DFT results

Measurements on Ag8GeS6 (Pna21) find a = 15.147, b = 7.47, c = 10.585 Å (298 K, powder XRD, on the paper's own axes). With vdW-DF2, we obtain for argyrodite Ag8GeS6 (remark: it relaxed far from the starting structure) a unit-cell edge length a of 15.922 angstrom, a length of lattice vector b of 7.924 angstrom and a c-axis lattice parameter of 11.172 angstrom.
With BLYP, we obtain for β-K2CrO4 (remark: it relaxed far from the starting structure; without LO-TO splitting) a highest phonon wavenumber at q = 0 (without LO–TO splitting) of 912 1/cm.
In the lab, GaTe (C2/m) shows a highest zone-centre phonon of 283.8 cm⁻¹ (monoclinic, angle-resolved polarized Raman). With optB86b-vdW, we obtain for m-GaTe (remark: without LO-TO splitting) a highest phonon wavenumber at q = 0 (without LO–TO splitting) of 271 1/cm.
When BiSbO4 (C2/c) is measured, b = 4.889 Å (powder XRD, on the paper's own axes). Calculations on kyawthuite (BiSbO4) (C2/c, no. 15) with PBE0 yield a unit-cell edge length a of 12.043 angstrom, a length of lattice vector b of 4.899 angstrom, a c-axis lattice parameter of 5.537 angstrom and an angle β between lattice vectors a and c of 103.81 deg.
As measured, Ti5Si3 (P63/mcm) has a = 7.444 Å (hexagonal). Calculations on hexagonal Ti5Si3 with MS2 yield a unit-cell edge length a of 7.436 angstrom and a c-axis lattice parameter of 5.101 angstrom.
As measured, Mn2P2O7 (C2/m) has a = 6.62, b = 8.578, c = 4.538 Å (powder, 296 K, X-ray diffraction, on the paper's own axes). Calculations on thortveitite-type Mn2P2O7 (C2/m) with DFT (PBE) yield a unit-cell edge length a of 6.721 angstrom, a length of lattice vector b of 8.633 angstrom, a c-axis lattice parameter of 4.603 angstrom and an angle β between lattice vectors a and c of 103.28 deg.
In experiments on Si (Fd-3m), the refractive index is 3.4 (rounded). With DFT-LDA, we obtain for Si (remark: of the electrons alone, at long wavelengths) a RI of 3.64 and a n_max − n_min of 0.000.
In experiments on PtPb (P63/mmc), a = 4.26, c = 5.47 Å (B8_1). Calculations on PtPb (P63/mmc) with r²SCAN-L yield a unit-cell edge length a of 4.378 angstrom and a c-axis lattice parameter of 5.562 angstrom.
In experiments on Na2WO4 (Fd-3m), the formation enthalpy is -1547 kJ/mol, or -2.291 eV/atom. With HSE06 hybrid DFT, we obtain for Na2WO4 (Fd-3m) a formation enthalpy of -2.16 eV/atom.
With revPBE+D3, we obtain for srebrodolskite (Ca2Fe2O5) (remark: in its own antiferromagnetic order) a net magnetization of 0.00 μB/atom.
With HSE06+D3, we obtain for Ba4Ge3S9Cl2 (P63, no. 173) a formation enthalpy of -1.62 eV/atom.
As measured, SiP (Cmc21) has a formation enthalpy of -15 kcal/mol. Calculations on orthorhombic SiP with vdW-DF3-opt2 yield a formation enthalpy of -0.15 eV/atom.